Simulation summary

* Cd<sub>7</sub>S<sub>2</sub>Te<sub>5</sub> (space group R3m, rhombohedral): DFT (PBEsol) volume per atom 31.3 Å3/atom
* intermetallic Ru<sub>4</sub>PtAl<sub>5</sub> (space group P4/mmm, tetragonal): r2SCAN-L formation enthalpy -0.77 eV atom⁻¹
* HfTi<sub>2</sub>PtS<sub>8</sub> (hafnium titanium platinum sulfide) (space group C2/m, monoclinic): r2SCAN meta-GGA average electron effective mass 0.47 m₀
* silver copper vanadium oxide (AgCuV2O4) (space group P-6m2): HSE03 (remark: doubtful: it relaxed to a cell whose proportions differ from the given one's by over 8%) volume per atom 11.9 Å3/atom
* Ge<sub>4</sub>SF<sub>6</sub> (space group R3, rhombohedral), under 4.5 GPa pressure: r2SCAN+D3(BJ) volume per atom 15.1 Å3/atom
* ordered In<sub>0.5</sub>Ga<sub>0.5</sub>N (space group P3m1, trigonal), [0001] axis strained by -3%, remaining dimensions unchanged: r2SCAN meta-GGA calculated lowest direct bandgap 0.866 eV; vs measured: In0.5Ga0.5N (alloy, wurtzite, P63mc): band gap = 1.75 eV (film, 295 K, optical absorption)
* GeSn<sub>4</sub>SeTe<sub>4</sub> (space group I4mm, tetragonal): r2SCAN meta-GGA directional harmonic mean hole mass ⟨1/m<sub>h</sub>*⟩⁻¹ 0.086 m₀
* Ba3Zn2 (space group P-3m1): DFT (PBEsol) minimum optical phonon frequency ω<sub>min</sub> at the Γ point (imaginary modes negative) 49.13 cm-1